DFT results

| crystal | symmetry | case | theory | remark | result | experiment |
|---|---|---|---|---|---|---|
| K2Au | No. 191 | on the lattice of K2Cu | AM05 | - | DOS within ~0.2 eV of EF 0.328 states/eV per atom; ⟨vF⟩ 7.161 10⁵ m/s; elastic modulus C11 19.14 GPa; elastic modulus C12 19.76 GPa; elastic modulus C13 3.06 GPa; elastic modulus C33 25.69 GPa | - |
| PdTeO3 | P21/m | +2% biaxial strain in the (001) plane | r2SCAN meta-GGA | - | median of the optical transition energies 5.387 eV | - |
| Hf5Al2N3 | No. 166 | - | HSE03 | - | calculated bandgap 0.00 eV | - |
| AsOFCl2 | No. 14 | - | MN12-SX | - | calculated bandgap 5.12 eV | - |
| Ni3Au | No. 139 | - | r2SCAN meta-GGA | doubtful | enthalpy of formation 0.11 eV per atom | - |
| C8H7SbTe2 | P21 | -0.5% biaxial strain in the (001) plane | r2SCAN+D3(BJ) | - | atomic volume 13.9 Å³ per atom | - |
| InYAl2N4 | P3m1 | - | AK13 | - | average high-frequency dielectric constant 5.255; direction-averaged n(0) 2.292 | - |
| Sc3CoCu2 | No. 123 | - | MACE-MPA-0 (machine-learned potential) | - | enthalpy of formation -0.31 eV per atom | - |
| SrCaF4 | No. 123 | -3% biaxial strain in the (001) plane, other dimensions held | r2SCAN meta-GGA | - | harmonic average of the effective mass of holes over crystal directions 2.216 m_0; strain energy Es 17.07 meV per atom; average in-plane stress (tensile positive) -6.590 GPa | - |
| PbSiO3 | No. 38 | - | PBEsol+U | - | harmonic average of the effective mass of holes over crystal directions 0.344 m_0 | - |
| Ti2Cu3 | No. 139 | +2.25% shear strain between [001] and [100] | DFT (PBEsol) | - | DOS within ~0.2 eV of EF 0.920 states/eV per atom; spin polarization near EF -3.93 %; largest atomic spin magnetic moment 0.259 μB; strain energy Es 1.642 meV per atom; σ_shear 1.739 GPa | - |
| InSeBr | No. 156 | - | HSE06+D3 | doubtful | harmonic average of the effective mass of holes over crystal directions 0.482 m_0 | - |
| PbMgS2 | No. 59 | - | HSE06 hybrid DFT | - | calculated bandgap 1.88 eV | - |
| BaAl2ZrO6 | No. 155 | - | DFT-LDA | - | calculated bandgap 3.03 eV | - |
| RhGe | No. 216 | - | SevenNet-l3i5 (machine-learned potential) | - | atomic volume 20.1 Å³ per atom | RhGe (Pnma): volume 15.01 Å³/atom (diffraction) |
| Al3P2As | No. 71 | - | r2SCAN meta-GGA | - | atomic volume 16.7 Å³ per atom | - |
| Ba4YSbSe8 | No. 65 | - | r2SCAN meta-GGA | - | atomic volume 32.9 Å³ per atom | - |
| SnTeS4 | No. 1 | - | HSE06+D3 | - | energy relative to the ordered C2/m structure -13.77 meV per atom | - |
| Sb3GaN4 | No. 156 | - | r2SCAN meta-GGA | - | density ρ 5.367 g/cm^3; mean distance to the closest neighbouring atom 2.071 angstrom; lattice parameter along the a axis 3.242 angstrom; c-axis lattice parameter 16.69 angstrom; mean bond length between the Sb site and its 4 nearest neighbours 2.411 angstrom | - |
| Cd5MnPt6 | No. 71 | - | SevenNet-0 (machine-learned potential) | - | atomic volume 17.1 Å³ per atom | - |
| Ga2TeS | P4/mmm | at 1 GPa | r2SCAN meta-GGA | - | atomic volume 21.4 Å³ per atom | - |
| SbAs3Te6 | No. 11 | - | r2SCAN0 | - | calculated bandgap 1.40 eV | - |
| Sc5Pt4In | No. 123 | - | r2SCAN+rVV10 | doubtful: it includes the strain energy of another functional's geometry | enthalpy of formation -1.16 eV per atom | - |
| HfTaSnTe6 | P3m1 | +3% uniaxial strain along [11-20], other dimensions held | rev-vdW-DF2 | - | DOS within ~0.2 eV of EF 0.574 states/eV per atom; strain energy Es 5.659 meV per atom; uniaxial normal stress (compression negative) 1.981 GPa | - |